Simulation summary

| formula | symmetry | system | functional | result | experiment |
|---|---|---|---|---|---|
| InGa15N16 | I-43m | - | HSE06 | E_f -0.5 eV per atom | - |
| CsGaSiSe4 | I-4 | - | r²SCAN+rVV10 | magnetic moment per atom 0.0 Bohr magnetons per atom | - |
| yttrium(III) selenide (Y2Se3) | Fddd | - | HSE06+D3 | calculated band gap 1.9 eV | - |
| YPaO4 | C2/m | - | DD-RSH-CAM with spin-orbit coupling | calculated band gap 5.6 eV | - |
| chalcopyrite CuBTe2 | - | - | HSE06+D3 | calculated band gap 1.8 eV | - |
| Zr30In4BCBi18 | Pmc21 | - | r2SCAN | crystallographic density Dx 9.52 g/cc; energy relative to competing phases 29 meV per atom; E_coh 4.85 eV per atom; Fermi-level density of states 0.45 per eV per atom | - |
| CaAg6O8 | Fm-3m | - | r2SCAN | E_f -0.6 eV per atom | - |
| PdSn2 | Cmce | (111) facet | r2SCAN | surface energy 0.6 J/m² | - |
| Cs3YRu4Si2P2 | P4/nmm | - | r²SCAN+rVV10 | crystallographic density Dx 4.15 g/cc; energy relative to competing phases 0 meV per atom; E_coh 4.92 eV per atom; Fermi-level density of states 0.37 per eV per atom | - |
| Zr15N16 | Im-3m | dilute-limit O incorporation | r2SCAN | ΔH_sol(O on N site) -2.99 eV; enthalpy of solution of O substituting for N at the solubility limit 1.22 eV; volume change per O atom substituting for N 0.2 Å^3 | - |
| michenerite (BiPdTe) | - | - | r2SCAN | modulus of elasticity in shear 31 GPa; Young's modulus E 82 GPa | - |
| Pt3InSn5 | C2/m | - | r2SCAN | compression modulus 108 GPa | - |
| Pb2TeO5 | C2/c | - | r²SCAN+rVV10 | modulus of elasticity in shear 30 GPa; Young's modulus E 79 GPa | - |
| Sr2Fe4GeAs3 | Pmn2_1 | - | r2SCAN | crystallographic density Dx 5.81 g/cc; E_coh 4.00 eV per atom; Fermi-level density of states 0.232 per eV per atom | - |
| Ba2Sc8Ni7Sb8S2 | P-4m2 | - | PBEsol | modulus of elasticity in shear 51 GPa; Young's modulus E 128 GPa | - |
| Na3AuO3 | P4_2/mnm | - | the study of doping limits (r²SCAN, against HSE06's band edges) | lowest Fermi level attainable by p-type doping, referenced to the VBM 0.47 eV; n-type doping limit below the conduction band minimum 0.66 eV | - |
| LiMg6Zn3Be3ScS14 | Pm | - | r2SCAN | modulus of elasticity in shear 36 GPa; Young's modulus E 94 GPa | - |
| Ni8O7 | P-3m1 | - | r2SCAN | largest site-resolved magnetic moment 1.57 μ_B; saturation magnetization 0.06 T; magnitude of the spin polarization at the Fermi level 55 %; energy of the lowest non-ferromagnetic order relative to the ferromagnetic state -145 meV per magnetic atom | - |
| α-gadolinium sesquisulfide | - | - | HSE06 | calculated band gap 1.5 eV | Gd2S3 (phase not stated): band gap 2.55 eV |
| Sr4In | Pbcm | - | r2SCAN | modulus of elasticity in shear 6 GPa; Young's modulus E 17 GPa | - |
| La2ThO5 | R-3m | - | r2SCAN | modulus of elasticity in shear 60 GPa; Young's modulus E 156 GPa | - |
| Cu2HgO4 | P-1 | - | r2SCAN | magnetic moment per atom 0.0 Bohr magnetons per atom | - |
| RuCd2H6 | R-3 | - | r²SCANh | calculated minimum direct band gap 4.10 eV; calculated Eg (with SOC) 3.85 eV; crystallographic density Dx 6.65 g/cc; energy relative to competing phases -56 meV per atom | - |
| TiV2C2 | R-3m | - | LDA | crystallographic density Dx 5.71 g/cc; energy relative to competing phases 20 meV per atom; Fermi-level density of states 0.33 per eV per atom | - |
| FeCo2Pt3 | Cmmm | - | r2SCAN | largest site-resolved magnetic moment 3.39 μ_B; saturation magnetization 1.21 T; magnitude of the spin polarization at the Fermi level 55 %; energy of the lowest non-ferromagnetic order relative to the ferromagnetic state 9 meV per magnetic atom | - |
| Sc4Co4Ge7 | I4/mmm | elements: metals | r2SCAN | formation energy of the most stable exchange antisite pair 1.96 eV | - |
| barium orthogermanate (Ba2GeO4) | Pnma | - | r2SCAN | V/N 17 Å³/atom | - |
| Mn8Si | Fmm2 | - | r2SCAN | compression modulus 84 GPa | - |
| ScTi2NbN4 | Cmmm | - | r2SCAN | E_f -1.8 eV per atom | - |
| Na2Ca(O2)2 | Fddd | - | derived from HSE06, and from the study of self-trapping (r²SCAN, with the carrier's self-interaction removed), with any spin-orbit correction | calculated band gap (including any spin-orbit correction) minus the self-trapped hole level depth 0.93 eV | - |
| ZrPb2 | I4/mcm | - | r2SCAN | V/N 28 Å³/atom | - |
| scheelite-type HfSiO4 | I41/a | - | r2SCAN | E_f -3.4 eV per atom | HfSiO4 (I41/amd): formation enthalpy -2050 kJ/mol, or -3.542 eV/atom (powder, 298 K, drop solution calorimetry) |